DFT results

hexagonal V-Cu compound V3Cu4 (P6/mmm); r²SCAN+SOC; calculated band gap Eg: 0.00 eV
trigonal cesium sodium cadmium phosphide CsNaCd2P2 (P-3m1); r²SCAN0; calculated band gap Eg: 2.04 eV
NbPtAl2 (P4/mmm), +0.75% uniaxial strain along [001]; PBEsol; calculated band gap Eg: 0.00 eV
tetragonal Tl2ZrBr5I (I4mm); WC; calculated band gap Eg: 2.23 eV
hexagonal strontium telluride SrTe (P6_3/mmc); r2SCAN; calculated band gap Eg: 2.28 eV; vs experimental value: SrTe (Fm-3m): smallest direct gap = 3.6 eV (optical spectroscopy)
monoclinic Sr4As2ClBr (P2/m), -1% equibiaxial strain in (100); HSE06; calculated band gap Eg: 2.03 eV
Ti5AgAl4 (P4/mmm); LDA; calculated band gap Eg: 0.00 eV
orthorhombic HgZnSSe (Pmm2); SCAN0; calculated band gap Eg: 1.85 eV
monoclinic TaPt2Se2S3Te (Cm); HISS; calculated band gap Eg: 0.00 eV
monoclinic NaN3; LDA; calculated band gap Eg: 3.96 eV
cubic hafnium manganese oxide Hf3MnO (Pm-3m); HSE06; calculated band gap Eg: 0.00 eV
trigonal MgBe5S2Te4 (P3m1), uniaxially strained by +1.5% along [0001]; PBEsol; calculated band gap Eg: 0.44 eV